Computed values

## ZrTiSe4 (space group P21/m)
DFT (PBEsol) results
calculated lowest direct bandgap: 0.195 eV

## Al<sub>2</sub>GaN<sub>4</sub>Y (space group P-42m, tetragonal), +1% [001] uniaxial strain
WC results
calculated E<sub>gap</sub>: 1.8 eV

## Co<sub>3</sub>Pd (space group P-6m2, hexagonal)
DFT (PBE) results
net magnetization: 1.4 Bohr magnetons per atom

## Pb<sub>3</sub>Ru<sub>2</sub> (space group P-4c2, tetragonal)
DFT (PBEsol) results
formation enthalpy: 0.3 eV atom⁻¹

## gray selenium (Se)
PBE+D3(BJ) results
total energy with respect to the C2/m structure: -98.41 meV per atom

## Cd3Zn2S4Se (space group R3m)
PET-OMat-S (machine-learned potential) results
lowest zone-centre optic mode frequency (negative when imaginary): 30.92 1/cm

## PtS2, sheet
HSE06@PBE results
CBM depth below vacuum: 4.3 eV

## AlGa4As5 (space group I-4)
GFN1-xTB (tight binding) results
mean atomic volume: 24 Å^3/atom

## HfO<sub>6</sub>Pb<sub>2</sub>Sn (space group Pmm2, orthorhombic), cell parameters taken from Pb<sub>2</sub>TiSnO<sub>6</sub>
DFT (r2SCAN) results
calculated lowest direct bandgap: 3.268 eV

## GaInN<sub>2</sub> (space group P3m1, trigonal), strained +2.4% in shear between [0001] and [1-100]
GW (G₀W₀@PBE) results
calculated E<sub>gap</sub>: 0.9 eV
observed: In0.5Ga0.5N (alloy, wurtzite, P63mc): band gap 1.75 eV (film, 295 K, optical absorption)

## Al<sub>3</sub>As<sub>2</sub>Sb (space group Imm2, orthorhombic)
DFT (PBEsol) results
bulk modulus K: 65 GPa

## Hf<sub>2</sub>NiPtSi<sub>2</sub> (space group P2<sub>1</sub>/m, monoclinic)
SCAN results
remark: doubtful: it includes the strain energy of another functional's geometry
formation enthalpy: -1.1 eV atom⁻¹

## CsLaZr2O6 (space group Amm2), -3% uniaxial strain along [010], other dimensions held
DFT (PBE) results
average electron effective mass: 0.70 m₀

## NbTe<sub>4</sub>W (space group P-6m2, hexagonal), +1% axial strain along [1-100] at fixed cross-section
DFT (PBE) results
calculated E<sub>gap</sub>: 0.0 eV

## MoS<sub>2</sub>Se<sub>6</sub>W<sub>3</sub> (space group Pm, monoclinic), +3% [010] uniaxial strain
optB88-vdW results
average electron effective mass: 0.61 m₀

## KLi2BN2 (space group I4/mmm)
WC results
average electron effective mass: 0.49 m₀

## HgNiO2 (space group R-3m)
DFT (PBEsol) results
formation enthalpy: -0.6 eV atom⁻¹

## CdMg<sub>4</sub>O<sub>6</sub>Zn (space group Pm, monoclinic), +1% biaxial strain in (001), no Poisson relaxation
DFT (PBE) results
average electron effective mass: 0.28 m₀

## gallium monoarsenide (space group F-43m, cubic), cell parameters taken from GaP
DFT (PBE) results
calculated lowest direct bandgap: 1.146 eV
observed: unstrained GaAs (F-43m): band gap 1.5 eV (300 K)

## FeMg3S8 (space group R-3), -4.5% biaxial strain in the (11-20) plane, other dimensions held
DFT (PBEsol) results
mean nearest-neighbor separation: 2.185 angstrom
minimum distance from Fe to its nearest neighbors: 2.211 angstrom
maximum distance from Fe to its first-shell neighbors: 2.250 angstrom

## manganese(II) chromite (space group F-43m, cubic), (001) in-plane biaxial strain of -2%
DFT (r2SCAN) results
largest on-site spin moment: 3.914 μB

## AgBiP<sub>2</sub>Se<sub>6</sub>, sheet, in-plane ε<sub>xx</sub> = ε<sub>yy</sub> = +1.5%
revPBE+D3(BJ) results
directionally averaged hole effective mass (harmonic mean): 0.720 m₀

## AlAsGaP (space group Pmm2, orthorhombic)
DFT (PBEsol) results
calculated E<sub>gap</sub>: 1.1 eV

## FeNiPt<sub>2</sub> (space group P4/mmm, tetragonal), (110) in-plane biaxial strain of +1%
EAM (force field) results
mean atomic volume: 13 Å^3/atom

## AuGaSSe (space group I2<sub>1</sub>2<sub>1</sub>2<sub>1</sub>, orthorhombic)
SevenNet-0 (machine-learned potential) results
remark: doubtful: it relaxed to a cell whose proportions differ from the given one's by over 8%
formation enthalpy: -0.4 eV atom⁻¹

## NbO<sub>5</sub>Ta (space group Pmn2<sub>1</sub>, orthorhombic)
DFT (LDA) results
maximum distance from Nb to its first-shell neighbors: 2.198 angstrom

## GeSi<sub>2</sub> (space group P-3m1, trigonal), (0001) in-plane biaxial strain of -2%
GFN1-xTB (tight binding) results
strain energy: 10.01 meV per atom
half-trace of the in-plane stress tensor (compression negative): -3.622 GPa

## LiNi2Sn (space group Fm-3m)
DFT (PBEsol) results
mean density of states in a window of roughly ±0.2 eV centred on E<sub>F</sub>: 0.597 states/eV per atom
mean Fermi velocity ⟨v<sub>F</sub>⟩: 5.474 10⁵ m/s

## Al<sub>2</sub>NiRu (space group P4/mmm, tetragonal), +1.6% axial strain along [001] at fixed cross-section
RPBE results
mean density of states in a window of roughly ±0.2 eV centred on E<sub>F</sub>: 0.368 states/eV per atom
mean Fermi velocity ⟨v<sub>F</sub>⟩: 5.092 10⁵ m/s
strain energy: 3.086 meV per atom
uniaxial normal stress (compression negative): 4.482 GPa

## NbO<sub>6</sub>Rb<sub>2</sub>Ta (space group Pmm2, orthorhombic), 20 GPa
DFT (r2SCAN) results
length of lattice vector a: 3.929 angstrom
cell parameter along the b axis: 5.556 angstrom
c-axis lattice parameter: 5.556 angstrom
density: 7.404 g cm⁻³
mean nearest-neighbor separation: 2.126 angstrom
minimum distance from Nb to its nearest neighbors: 1.961 angstrom

## lutetium(III) phosphate (space group P2<sub>1</sub>/c, monoclinic)
DFT (PBEsol) results
mean atomic volume: 11 Å^3/atom
observed: LuPO4 (I41/amd): volume 11.40 Å³/atom (diffraction)

## GeO<sub>4</sub>Si (space group P321, trigonal), 3 GPa
DFT (r2SCAN) results
average electron effective mass: 0.55 m₀